| Crystal | Space group | Method | V/N [Å^3/atom] | experiment |
|---|---|---|---|---|
| CsPO2F2 | Imma | hybrid DFT (HSE06) | 20.3 | CsPO2F2 (Pnma): volume 19.26 Å³/atom (diffraction) |
| BiIrTe | P213 | r2SCAN+D4 | 23.4 | - |